Calculated properties

compound; symmetry; case; functional; result; measured
3R-CuRhO2; -; -; GGA-PBEsol; "density 7.136 g/cm^3; mean nearest-neighbour distance 1.877 angstrom; length of lattice vector a 3.072 angstrom; c-axis lattice parameter 16.95 angstrom; mean bond length between the Rh site and its 6 nearest neighbours 2.037 angstrom"; a = 3.075, c = 17.165 Å (diffraction)
fluorite-type SrCl2; -; biaxial ε∥ = -0.5%, (110) plane; GGA-PBEsol; "density 3.201 g/cm^3; mean nearest-neighbour distance 2.983 angstrom; minimum first-shell distance around Cl 2.983 angstrom; longest Cl–neighbour distance in the first coordination sphere 2.995 angstrom; out-of-plane strain ε⊥ for the (110) orientation 0.506 %"; unstrained SrCl2 (Fm-3m): density 3.05 g/cm³ (given as specific gravity)
Ca3AsCl3; Pm-3m; -; GGA-PBEsol; "density 2.716 g/cm^3; mean nearest-neighbour distance 2.846 angstrom; length of lattice vector a 5.691 angstrom; mean bond length between the As site and its 6 nearest neighbours 2.846 angstrom"; a = 5.76 Å
InAl2N3; P3m1; -; GGA-PBEsol; "density 4.844 g/cm^3; mean nearest-neighbour distance 1.922 angstrom; length of lattice vector a 3.227 angstrom; c-axis lattice parameter 8.011 angstrom; mean bond length between the In site and its 4 nearest neighbours 2.099 angstrom"; -
beta-HgS; F-43m; -; GGA-PBEsol; "density 7.583 g/cm^3; mean nearest-neighbour distance 2.548 angstrom; length of lattice vector a 5.885 angstrom; mean bond length between the Hg site and its 4 nearest neighbours 2.548 angstrom"; density 7.7 g/cm³ (metacinnabar (α', cubic)), a = 5.852 Å (sphalerite, 298 K)
ordered AlP0.5Sb0.5; P-4m2; -; GGA-PBEsol; "density 3.510 g/cm^3; mean nearest-neighbour distance 2.470 angstrom; length of lattice vector a 4.101 angstrom; c-axis lattice parameter 5.814 angstrom; mean bond length between the Sb site and its 4 nearest neighbours 2.611 angstrom"; -
NaMg5; P-62m; -; GGA-PBEsol; "density 1.678 g/cm^3; mean nearest-neighbour distance 3.199 angstrom; length of lattice vector a 5.621 angstrom; c-axis lattice parameter 5.227 angstrom; average distance between Na and its 12 nearest neighbours 3.251 angstrom; average distance between Mg and its 12 nearest neighbours 3.227 angstrom"; -
hexagonal close-packed Lu; -; -; GGA-PBEsol; "density 10.58 g/cm^3; mean nearest-neighbour distance 3.332 angstrom; length of lattice vector a 3.444 angstrom; c-axis lattice parameter 5.347 angstrom; mean bond length between the Lu site and its 12 nearest neighbours 3.388 angstrom"; density 9.84 g/cm³ (hexagonal, 298 K), a = 3.505, c = 5.553 Å (hexagonal)
BP; Fm-3m; -; r²SCAN; "density 3.450 g/cm^3; mean nearest-neighbour distance 2.158 angstrom; length of lattice vector a 4.317 angstrom; minimum B–neighbor distance d_min 2.158 angstrom"; BP (zincblende, F-43m): density 2.9693 g/cm³
SrCd2Sb2; P-3m1; -; GGA-PBEsol; "density 6.237 g/cm^3; mean nearest-neighbour distance 2.958 angstrom; length of lattice vector a 4.702 angstrom; c-axis lattice parameter 7.732 angstrom; mean bond length between the Cd site and its 4 nearest neighbours 2.888 angstrom"; a = 4.709, c = 7.822 Å (diffraction)
HgZn2S2Te; P3m1; -; GGA-PBEsol; "density 5.992 g/cm^3; mean nearest-neighbour distance 2.428 angstrom; length of lattice vector a 4.085 angstrom; c-axis lattice parameter 10.03 angstrom; mean bond length between the Hg site and its 4 nearest neighbours 2.537 angstrom"; -
NbMo2B6; R-3m; -; GGA-PBEsol; "density 7.323 g/cm^3; mean nearest-neighbour distance 1.948 angstrom; length of lattice vector a 5.292 angstrom; c-axis lattice parameter 9.806 angstrom; average distance between Nb and its 12 nearest neighbours 2.413 angstrom; average distance between Mo and its 12 nearest neighbours 2.403 angstrom"; -
LaRu2Ge2; I4/mmm; -; GGA-PBEsol; "density 8.813 g/cm^3; mean nearest-neighbour distance 2.603 angstrom; length of lattice vector a 4.270 angstrom; c-axis lattice parameter 10.05 angstrom; mean bond length between the Ge site and its 4 nearest neighbours 2.430 angstrom"; a = 4.314, c = 10.129 Å (polycrystal, X-ray diffraction)
wurtzite AgBr; -; -; GGA-PBEsol; "density 5.397 g/cm^3; mean nearest-neighbour distance 2.655 angstrom; length of lattice vector a 4.356 angstrom; c-axis lattice parameter 7.032 angstrom; mean bond length between the Br site and its 4 nearest neighbours 2.658 angstrom"; AgBr (bromargyrite, Fm-3m): density 6.4772 g/cm³ (X-ray)
Ag; Fm-3m; biaxial ε∥ = -1%, (001) plane; GGA-PBEsol; "density 10.81 g/cm^3; mean nearest-neighbour distance 2.837 angstrom; minimum first-shell distance around Ag 2.837 angstrom; longest Ag–neighbour distance in the first coordination sphere 2.875 angstrom; out-of-plane strain ε⊥ for the (001) orientation 1.589 %"; unstrained Ag (Fm-3m): density 10.51 g/cm³ (99.9% Ag)
VZrCSi; P4/mmm; -; GGA-PBEsol; "density 5.538 g/cm^3; mean nearest-neighbour distance 2.336 angstrom; length of lattice vector a 3.304 angstrom; c-axis lattice parameter 5.007 angstrom; mean bond length between the V site and its 6 nearest neighbours 2.392 angstrom"; -
antifluorite Rb2S; -; biaxial ε∥ = +2.4%, (110) plane; GGA-PBEsol; "density 2.916 g/cm^3; mean nearest-neighbour distance 3.317 angstrom; minimum first-shell distance around Rb 3.317 angstrom; longest Rb–neighbour distance in the first coordination sphere 3.383 angstrom; out-of-plane strain ε⊥ for the (110) orientation -2.115 %"; unstrained Rb2S (C1, Fm-3m): density 2.912 g/cm³
NiBiSe; P2_13; -; GGA-PBEsol; "density 9.897 g/cm^3; mean nearest-neighbour distance 2.509 angstrom; length of lattice vector a 6.150 angstrom; mean bond length between the Ni site and its 6 nearest neighbours 2.544 angstrom"; a = 6.214 Å
rock-salt CsF; Fm-3m; -; GGA-PBEsol; "density 4.772 g/cm^3; mean nearest-neighbour distance 2.979 angstrom; length of lattice vector a 5.957 angstrom; mean bond length between the F site and its 6 nearest neighbours 2.979 angstrom"; density 4.64 g/cm³ (single crystal), a = 6.01 Å (rock-salt, 298 K)
ordered GaAs0.75Sb0.25; P3m1; -; GGA-PBEsol; "density 5.383 g/cm^3; mean nearest-neighbour distance 2.477 angstrom; length of lattice vector a 4.072 angstrom; c-axis lattice parameter 13.44 angstrom; mean bond length between the Ga site and its 4 nearest neighbours 2.503 angstrom"; -
Hf; Fm-3m; -; GGA-PBEsol; "density 13.72 g/cm^3; mean nearest-neighbour distance 3.126 angstrom; length of lattice vector a 4.420 angstrom; mean bond length between the Hf site and its 12 nearest neighbours 3.126 angstrom"; Hf (hcp, P63/mmc): density 13.31 g/cm³
K4Mg4SbP3; I4mm; -; GGA-PBEsol; "density 2.459 g/cm^3; mean nearest-neighbour distance 2.909 angstrom; length of lattice vector a 6.389 angstrom; c-axis lattice parameter 15.49 angstrom; average distance between Sb and its 4 nearest neighbours 2.869 angstrom; average distance between P and its 4 nearest neighbours 2.640 angstrom"; -
GeIn; Pm-3m; -; GGA-PBEsol; "density 7.131 g/cm^3; mean nearest-neighbour distance 3.049 angstrom; length of lattice vector a 3.521 angstrom; mean bond length between the Ge site and its 8 nearest neighbours 3.049 angstrom"; -
HfMoN; P3m1; -; GGA-PBEsol; "density 11.87 g/cm^3; mean nearest-neighbour distance 2.144 angstrom; length of lattice vector a 3.127 angstrom; c-axis lattice parameter 4.765 angstrom; mean bond length between the N site and its 6 nearest neighbours 2.156 angstrom"; -
Zr2HfC3; I4/mmm; -; GGA-PBEsol; "density 8.744 g/cm^3; mean nearest-neighbour distance 2.314 angstrom; length of lattice vector a 3.288 angstrom; c-axis lattice parameter 13.95 angstrom; mean bond length between the Hf site and its 6 nearest neighbours 2.320 angstrom"; -
HfTiNi2Sn2; P-4m2; -; GGA-PBEsol; "density 9.128 g/cm^3; mean nearest-neighbour distance 2.573 angstrom; average distance between Hf and its 4 nearest neighbours 2.599 angstrom; average distance between Ti and its 4 nearest neighbours 2.561 angstrom"; -
LuRu2Si2; I4/mmm; -; GGA-PBEsol; "density 9.046 g/cm^3; mean nearest-neighbour distance 2.504 angstrom; length of lattice vector a 4.114 angstrom; c-axis lattice parameter 9.398 angstrom; mean bond length between the Lu site and its 18 nearest neighbours 3.176 angstrom"; a = 4.131, c = 9.411 Å (diffraction)
Pt3Au; Pm-3m; -; GGA-PBEsol; "density 20.99 g/cm^3; mean nearest-neighbour distance 2.797 angstrom; length of lattice vector a 3.956 angstrom; average distance between Pt and its 12 nearest neighbours 2.797 angstrom; average distance between Au and its 12 nearest neighbours 2.797 angstrom"; -
ScGaN2; P-4m2; -; GGA-PBEsol; "density 4.634 g/cm^3; mean nearest-neighbour distance 2.005 angstrom; length of lattice vector a 3.309 angstrom; c-axis lattice parameter 4.671 angstrom; mean bond length between the Ga site and its 4 nearest neighbours 1.984 angstrom"; -
ordered K0.75Na0.25Br; Pm-3m; -; GGA-PBEsol; "density 2.870 g/cm^3; mean nearest-neighbour distance 3.216 angstrom; length of lattice vector a 6.432 angstrom; average distance between Na and its 6 nearest neighbours 3.216 angstrom; average distance between K and its 6 nearest neighbours 3.216 angstrom"; -
NbZr3N4; P-6m2; -; GGA-PBEsol; "density 7.687 g/cm^3; mean nearest-neighbour distance 2.236 angstrom; length of lattice vector a 3.106 angstrom; c-axis lattice parameter 10.93 angstrom; mean bond length between the Nb site and its 6 nearest neighbours 2.214 angstrom"; -
AgNi2Sn; Fm-3m; -; GGA-PBEsol; "density 10.13 g/cm^3; mean nearest-neighbour distance 2.636 angstrom; length of lattice vector a 6.088 angstrom; mean bond length between the Ag site and its 8 nearest neighbours 2.636 angstrom"; -